AFQMC on cohesion (with the RPA's size correction) gives lithium magnesium chloride (Li2MgCl4) [No. 74] a cohesive energy by AFQMC of 3.66 eV per atom and a share of the cohesive energy that comes from correlation of 25.2 %.

r2SCAN+rVV10 predicts that RbK(OH)2 [No. 87] has a shear modulus of 12 GPa and a Young's modulus of 31 GPa.

r2SCAN predicts that P2O5 [Fdd2] has a shear modulus of 25 GPa and a Young's modulus of 64 GPa. In the lab, P2O5 (amorphous) shows a shear modulus of 12.1 GPa and a Young's modulus of 31.3 GPa (293 K).

r2SCAN predicts that erbium manganese telluride (Er6MnTe2) [No. 189] has a formation energy of -0.70 eV/atom.

PBEsol+DMFT at 600 K with a fixed double counting, paramagnetic predicts that intermetallic Hf6Rh7Al16 [No. 225] has a paramagnet's gap by DMFT of 0.0 eV, a mass enhancement by DMFT of 1.02, an electronic heat capacity coefficient γ by DMFT, per formula unit of 44.5 mJ/(mol K²), a largest instantaneous local moment along one axis by DMFT of 1.13 μB and a paramagnet's largest lasting local moment along one axis by DMFT of 0.00 μB.

diffusion Monte Carlo on cohesion (with LDA's fixed nodes) gives Ba3Br4Cl2 [No. 1] a cohesive energy by diffusion Monte Carlo of 4.30 eV per atom.

r2SCAN+rVV10 gives Sb2TeI [No. 166] a density of 5.88 g/cm³, an energy above competing phases of 17 meV/atom, a cohesive energy of 2.57 eV/atom and a states at Fermi level of 0.01 per eV per atom.

r2SCAN gives sodium scandium hafnium oxide (NaScHfO4) [No. 26] a net magnetic moment of 0.00 μB/atom.

r2SCAN predicts that rubidium hydroxide (RbOH) [No. 36] has a net magnetic moment of 0.00 μB/atom.

HSE06 gives hafnium molybdenum nitride (HfMoN2) [No. 194] a net magnetic moment of 0.33 μB/atom.

r2SCAN gives Co4Ga3Ge [Im-3m] a formation energy of -0.12 eV/atom.

r2SCAN gives the (110) surface plane of zinc beryllium oxide (ZnBe3O4) [No. 121] a surface energy of 1.36 J/m2.

r2SCAN predicts that magnesium aluminum oxide (MgAl10O16) [No. 10] has a net magnetic moment of 0.00 μB/atom.

AFQMC on cohesion (with the RPA's size correction) gives beryllium indium sulfide (BeIn2S4) [No. 121] a cohesive energy by AFQMC of 3.88 eV per atom and a share of the cohesive energy that comes from correlation of 36.4 %.

r2SCAN predicts that thorium monosulphide (ThS) [No. 225] has a volume of 23.4 Å³/atom. When it is measured, the volume is 22.93 Å³/atom (diffraction).

r2SCAN predicts that intermetallic Li3CaGa2 [No. 12] has a formation energy of -0.32 eV/atom.